LaAu₂InO₄ (P2/c, #13) | r²SCAN | heat of formation: -1.6 eV/atom
Mn7C (P-1) | r²SCAN | heat of formation: 0.0 eV/atom
InVO₄ (I4₁/a, #88) | r²SCAN | heat of formation: -2.2 eV/atom
YbZnCl5 (C2/m) | r²SCAN | heat of formation: -1.9 eV/atom
YScF₆ (P2₁/m, #11) | r²SCAN | heat of formation: -4.3 eV/atom
Ta₃AgSi (P4/mbm, #127) | r²SCAN | heat of formation: -0.1 eV/atom
B2O3 (Cc) | r²SCAN | heat of formation: -2.4 eV/atom; vs measured: B2O3 (phase not stated): formation enthalpy -1273 kJ/mol, or -2.639 eV/atom (298 K)
Mn₄Ni₇Zn (P4mm, #99) | r²SCAN | heat of formation: -0.2 eV/atom
SnMo₂O₆ (Pmn2₁, #31) | r2SCAN+U+rVV10 | heat of formation: -2.0 eV/atom
AlBO₃ (C2/c, #15) | r²SCAN | heat of formation: -2.9 eV/atom
CuPd₂F₆ (P2₁/c, #14) | r²SCAN | heat of formation: -1.5 eV/atom
zinc blende LiBr | r²SCAN | heat of formation: -1.7 eV/atom; vs measured: LiBr (Fm-3m): formation enthalpy -350.2 kJ/mol, or -1.815 eV/atom (298 K, thermochemical tables)
TmTe₂ (P4/nmm, #129) | PBEsol | heat of formation: -1.1 eV/atom
Li2B3O4N (Cmc21) | r²SCAN | heat of formation: -2.2 eV/atom
ScWP₂ (P6₃/mmc, #194) | r2SCAN+rVV10 | heat of formation: -0.8 eV/atom
BaTcO₃ (P6₃mc, #186) | r²SCAN | heat of formation: -2.4 eV/atom
La₃Sn (Pm-3n, #223) | r²SCAN | heat of formation: -0.5 eV/atom
PaCmFe4 (P-3m1) | r²SCAN | heat of formation: 0.0 eV/atom
BaSrZrO₄ (Cm, #8) | r²SCAN | heat of formation: -3.4 eV/atom
Cr₅CoGa₃ (I4mm, #107) | r²SCAN | heat of formation: -0.1 eV/atom
Ba₄TiNb₃O₁₂ (Im-3m, #229) | r²SCAN | heat of formation: -3.2 eV/atom
MnFeO2(OH) (I41/a) | r2SCAN+U+rVV10 | heat of formation: -1.6 eV/atom
SnTcO4 (I41md) | HSE06 | heat of formation: -1.6 eV/atom
BaCaAu₂As₂ (Pnnm, #58) | r2SCAN+rVV10 | heat of formation: -1.0 eV/atom